Benchmark for Ba2FeSbS5 (Pnma)

### Volume
| source | value | notes |
|---|---|---|
| experiment | 26.59 Å³/atom | 293 K, diffraction |
| r2SCAN+rVV10 | 26.48 Å³/atom | calculated |

### Band gap
| source | value | notes |
|---|---|---|
| experiment | 0.95 eV | orthorhombic Pnma, powder, UV-vis-NIR absorption |
| HSE06 | 2.26 eV | calculated |
| r2SCAN+rVV10 | 1.33 eV | calculated |